Calculated properties

When TcRuSi [I4mm] is calculated with PBEsol, the ΔH_f is -0.4 eV/atom. We ran PBEsol on TiWRe2 [No. 166] and found that its ΔH_f is -0.3 eV/atom. We ran r2SCAN on Lu2BeO4 [No. 62] and found that its density ρ is 8.14 g/cm^3, its formation energy with respect to competing phases is 42 meV atom⁻¹ and its atomization energy per atom is 6.97 eV/atom. When Na2InRhS4 [No. 166] is calculated with r2SCANh, the ΔH_f is -1.0 eV/atom. When SbOF (antimony(III) oxyfluoride) [No. 14] is calculated with vdW-DF-cx, the density ρ is 5.31 g/cm^3 and the formation energy with respect to competing phases is 5 meV atom⁻¹. When Tl4PbBi3 [P4/mmm] is calculated with r2SCAN, the ΔH_f is 0.0 eV/atom. When BaYZrN3 [No. 15] is calculated with the Wannier-Mott model (on r2SCAN's masses and permittivity) (remark: by the Wannier-Mott model), the calculated E_b of the optical-gap exciton is 0.10 eV. When a (3 1 0)-oriented InWO4 surface [No. 12] is calculated with r2SCAN+U, the surface energy σ is 0.9 J m⁻². When Ta3W2B [No. 63] is calculated with r2SCAN, the ΔH_f is -0.3 eV/atom. When a (2 1 3)-oriented Nb19Ge5 surface [No. 47] is calculated with r2SCAN, the vacuum work function is 3.8 eV. We ran r2SCAN on La4InS3 [Pm-3m] and found that its ρ(300 K) is 23 μΩ cm. When K2Na6PdGa [No. 129] is calculated with r2SCAN, the principal plasma energy ratio ħω_p,mid/ħω_p,max is 1, the solar absorption efficiency of a flat surface is 14 %, the visible light transmittance of a film 10 nm thick is 77 %, the Q_LSP (−ε′/ε″) at 633 nm is 4.27, the 633 nm reflectivity is 86 % and the difference in %R between polarizations (λ = 633 nm) is 7 points. When half-Heusler TaPtGa (gap: G0W0, wavelength: 365, period: 100, width: 30, height: 150) is calculated with Meep, on r2SCAN with the gap of G₀W₀@r2SCAN, the extinction ratio of the wire-grid polariser at a wavelength of 365 nm is 38.5 dB and the transmittance of the wire-grid polariser at a wavelength of 365 nm is 69 %. In experiments on GaP (phase not stated), the band gap is 2.24 eV (indirect, fundamental absorption edge). When 6H-gallium phosphide (temperature: 300, bands: hse06, carriers: holes, doping: 19) is calculated with derived from HSE06 and from r2SCAN's bands fitted to HSE06's (with spin-orbit coupling), the calculated SOC-corrected band gap is 2.20 eV. When Li3BaYCd2Sb4 [No. 156] is calculated with r2SCAN, the net spin moment is 0.0 μ_B/atom. In the lab, Lu2Si2O7 (C2/m) shows an optical gap of 7.15 eV (10 K, exciton peak in synchrotron VUV luminescence excitation). We ran HSE06 on Lu2Si2O7 (lutetium pyrosilicate) [No. 14] and found that its calculated minimum direct band gap is 6.71 eV.